Calculated properties

When SnSi2 [I-4m2, no. 119] is calculated with DFT-PBE, the calculated band-gap energy is 0.24 eV.
We ran HSE06@PBE on HfSrO3 [P4mm, no. 99] and found that its calculated band-gap energy is 5.56 eV. When HfSrO3 (cubic perovskite, Pm-3m) is measured, the band gap is 6.1 eV.
When ReSeTe [P-6m2, no. 187] (using the WSeTe cell parameters) is calculated with rev-vdW-DF2, the total magnetic moment per atom is 0.07 Bohr magnetons per atom.
When In2S2Se [P-3m1, no. 164] is calculated with rev-vdW-DF2, the calculated band-gap energy is 0.00 eV.
We ran SCAN on VTiHf2N4 [P4mm, no. 99] (under 8 GPa) and found that its calculated band-gap energy is 0.00 eV.
We ran DFT-PBEsol on Ta2O5 [Cmmm] and found that its enthalpy of formation is -2.88 eV per atom. When Ta2O5 (phase not stated) is measured, the formation enthalpy is -2020 kJ/mol.
We ran PET-MAD-S 1.6+D3(BJ) (machine-learned potential) on NaK2AsCl6 [Fm-3m, no. 225] (under 1 GPa) and found that its average volume per atom is 25.8 Å³/atom.
We ran DFT-PBE on Pd4SiGe3 [P21/m] and found that its mean density of states in a window of roughly ±0.4 eV centred on EF is 0.284 states/eV per atom.
When half-Heusler ScNiBi [F-43m] is calculated with DFT-r2SCAN, the average volume per atom is 20.0 Å³/atom.
When B20 CoGe [P213, no. 198] is calculated with PET-MAD-S 1.6 (machine-learned potential), the minimum optical phonon frequency ω_min at the Γ point (imaginary modes negative) is 138.2 cm-1.
When TaReS3Se [P3m1] is calculated with PBE+rVV10L (remark: doubtful: it includes the strain energy of another functional's geometry), the enthalpy of formation is -0.69 eV per atom.
When CuTa [P4/nmm, no. 129] is calculated with PET-MAD-S 1.6 (machine-learned potential), the minimum optical phonon frequency ω_min at the Γ point (imaginary modes negative) is 116.6 cm-1.
When Ga2In2S3Se [P3m1, no. 156] is calculated with revTPSS (remark: doubtful: it includes the strain energy of another functional's geometry), the enthalpy of formation is -0.51 eV per atom.
When AlGaInP3 [P3m1, no. 156] is calculated with DFT-PBE (remark: doubtful), the static relative permittivity is 12.7.
We ran DFT-PBEsol on GaInAl2S6 [R3, no. 146] and found that its calculated lowest direct bandgap is 1.901 eV.
We ran DFT-PBEsol on CdSnSb2 [I-42d] and found that its elastic stiffness c44 is 24.11 GPa, its Poisson's ratio (Voigt–Reuss–Hill average) is 0.314, its longitudinal wave velocity of the polycrystalline aggregate is 3.422 km s⁻¹, its S-wave velocity of the polycrystalline material is 1.781 km s⁻¹ and its elastic Debye temperature θD is 182.6 K.
When TiPbSr2O6 [P4/mmm, no. 123] is calculated with LAK, the calculated lowest direct bandgap is 2.274 eV.
When VSnS4 [P-3m1] is calculated with DFT (LDA) (remark: doubtful: it includes the strain energy of another functional's geometry), the enthalpy of formation is -0.66 eV per atom.
When Ta5ZrC6 [P-3m1, no. 164] is calculated with PET-OMAD-S (machine-learned potential), the enthalpy of formation is -0.76 eV per atom.
When AlLuSc2O6 [R3, no. 146] is calculated with SevenNet-0 (machine-learned potential), the average volume per atom is 11.5 Å³/atom.
When Si3C2Ge [Pmm2] (+0.8% biaxial strain in the (010) plane) is calculated with PBE+D3(BJ), the mean density of states in a window of roughly ±0.4 eV centred on EF is 0.139 states/eV per atom.
When CuAu-ordered Ga2PAs [P-4m2] (-0.5% uniaxial strain along [001]) is calculated with HSE06@PBE, the calculated band-gap energy is 1.86 eV. Experimentally, unstrained Ga2PAs (alloy, F-43m) has a band gap of 2.0 eV (300 K).
We ran DFT-PBE on TiHfN [Cmmm, no. 65] ((010)-plane biaxial strain: -3%) and found that its mean density of states in a window of roughly ±0.2 eV centred on EF is 0.483 states/eV per atom, its strain energy per atom is 35.45 meV/atom and its direction-averaged in-plane stress σip (positive for tension) is -13.96 GPa.
When ZrHf2SiO8 [Cm, no. 8] is calculated with MACE-MPA-0 (machine-learned potential), the average volume per atom is 13.5 Å³/atom.
When TaZrSi2 [P4/mmm, no. 123] is calculated with DFT-PBEsol, the mean density of states in a window of roughly ±0.2 eV centred on EF is 0.535 states/eV per atom, the Fermi velocity averaged over the Fermi surface is 4.452 10⁵ m/s, the shear modulus (VRH average) is 59.10 GPa, the VRH Young's modulus is 156.0 GPa, the elastic stiffness c11 is 219.0 GPa and the elastic stiffness c12 is 170.3 GPa.
When TiTaWMo [Cmm2] (+0.8% biaxial strain in the (010) plane) is calculated with PET-OMAD-S (machine-learned potential), the average volume per atom is 16.1 Å³/atom.
When YIn2N3 [P-3m1] is calculated with PBEsol0, the calculated band-gap energy is 2.38 eV.
When Te [C2/m, no. 12] is calculated with DFT-r2SCAN, the shortest interatomic distance involving Te is 3.042 Å.
When a free-standing 2D crystal of AlTe is calculated with DFT (LDA), the calculated band-gap energy is 1.47 eV.
We ran DFT-r2SCAN on O'3-NiNaO2 [C2/m, no. 12] ((001)-plane biaxial strain: -3.6%) and found that its average volume per atom is 9.3 Å³/atom. Experiment gives unstrained NiNaO2 (C2/m) a volume of 9.98 Å³/atom (diffraction).
When 2H-GaCuO2 [P63/mmc, no. 194] is calculated with AM05, the minimum optical phonon frequency ω_min at the Γ point (imaginary modes negative) is 42.75 cm-1.
When Zr3CN2 [P-3m1, no. 164] is calculated with SevenNet-0 (machine-learned potential), the average volume per atom is 12.6 Å³/atom.